DFT results

When ZrSSe [#156] (+1.2% uniaxial deformation along [11-20]) is calculated with GW (G0W0 from PBE), the computed lowest direct bandgap is 1.885 eV.

We ran LAK on β-Fe2PO5 [#141] and found that its magnetic moment is 0.0 μB/atom.

When PdRuGeSi [Pmn21] is calculated with PET-OMat-S (machine-learned potential), the lowest optical-branch frequency at the BZ center (negative for an imaginary mode) is 93.27 cm^-1.

We ran PET-OMat-S (machine-learned potential) on Fe2N3 [#164] (remark: without LO-TO splitting) and found that its highest optical phonon frequency at Γ is 1256 cm^-1.

When K4CdP2 [#166] (at the lattice parameters of K4ZnP2) is calculated with PBEsol (remark: doubtful), the εs is 8.

We ran PBE on a 2D sheet of ordered TiS1.5Se0.5 and found that its electron affinity χ is 5.8 eV.

We ran rev-vdW-DF2 on ordered W0.5Mo0.5S0.5Te1.5 [#156] and found that its volume per atom is 23 Å³/atom.

We ran PET-OMat-S (machine-learned potential) on wurtzite AlN [P63mc] and found that its B0 is 190 GPa. Experimentally, it has a bulk modulus of 210 GPa (wurtzite, 300 K).

When Mg3Ag2Te4 [P-43m] is calculated with PBEsol, the electron band mass is 0.09 m0.

We ran PBEsol on SnSi3O8 [C2] and found that its volume per atom is 15 Å³/atom.

When a 2D sheet of Nb3Se4S2 is calculated with PBEsol, the electronic DOS in a window of about ±0.2 eV centered on the Fermi energy is 0.604 states/eV per atom.

We ran PBE on In3PAsSb [#156] and found that its formation energy is -0.2 eV per atom.

When HfSnO4 [#115] is calculated with MACE-MPA-0 (machine-learned potential), the volume per atom is 12 Å³/atom.

When klockmannite CuSe ((0001) plane strained biaxially by +1.2%) is calculated with PET-OMAD-S (machine-learned potential), the volume per atom is 20 Å³/atom. When unstrained CuSe (P63/mmc) is measured, the volume is 19.31 Å³/atom (diffraction).

We ran MACE-MPA-0 (machine-learned potential) on Sr2HfNbO6 [#83] and found that its C44 is 69.85 GPa, its Hill-averaged Poisson ratio is 0.273, its longitudinal wave speed cL in a polycrystal is 6.279 km/s, its polycrystalline transverse sound velocity is 3.507 km/s and its Debye temperature (elastic) is 484.9 K.

We ran PBEsol on β-HfMo2O8 [#15] and found that its volume per atom is 13 Å³/atom.

When SnSi4C5 [R3m] (at 3 GPa) is calculated with PBE, the computed lowest direct bandgap is 2.605 eV.

We ran PBEsol on InGaAlAs3 [#25] and found that its volume per atom is 25 Å³/atom.

When Na3VO4 [#121] ((001)-plane biaxial strain: +2.4%, cell clamped out of plane) is calculated with PBEsol, the mean nearest-neighbour distance is 1.960 Å, the minimum first-shell distance around V is 1.727 Å and the longest V bond length in the first coordination shell is 1.727 Å.

When TaMoSe4 [#187] is calculated with rev-vdW-DF2, the formation energy is -0.7 eV per atom.

When Nb4S3Te5 [Pm] is calculated with rev-vdW-DF2, the electronic DOS in a window of about ±0.4 eV centered on the Fermi energy is 0.596 states/eV per atom.

When CoNiAl4 [#166] is calculated with PET-OMat-S (machine-learned potential) (remark: without LO-TO splitting), the highest optical phonon frequency at Γ is 310 cm^-1.

We ran PBEsol on HgAs2O6 [#162] ((0001)-plane biaxial strain: +2.25%, cell clamped out of plane) and found that its E(ε) − E(0) is 14.58 meV atom⁻¹ and its mean biaxial stress (tension positive) is 8.995 GPa.

When spinel CdAl2O4 [#227] is calculated with LAK, the electron band mass is 0.34 m0.

We ran rev-vdW-DF2 on NbWSe4 [Cm] and found that its volume per atom is 21 Å³/atom.

We ran BLYP on Ti3SnO8 [Immm] and found that its volume per atom is 11 Å³/atom.

We ran LDA on Cd4Hg2SeS5 [P3m1] and found that its volume per atom is 25 Å³/atom.

When alpha-SnO [P4/nmm] is calculated with PBE+D3(BJ) (remark: doubtful: the gap is so narrow that the bands may be crossed or inverted), the computed lowest direct bandgap is 1.869 eV. Experimentally, SnO (P4/nmm) has a smallest direct gap of 2.5 eV.

We ran PBEsol+D3(BJ) on ordered GaSe0.75S0.25 [#156] and found that its computed VBM–CBM gap is 1.0 eV.

We ran PBE0 on Ba3NAs [Pm-3m] (-0.5% uniaxial strain along [111]) and found that its computed VBM–CBM gap is 0.8 eV.

When MnFePb4 [#97] is calculated with PBEsol, the electronic DOS in a window of about ±0.2 eV centered on the Fermi energy is 0.746 states/eV per atom, the spin polarisation near the Fermi level is -31.61 % and the highest spin magnetic moment among all atomic sites is 3.233 Bohr magnetons.

When Ge3HfSn2S9 [#65] is calculated with r²SCAN, the formation energy is -0.2 eV per atom.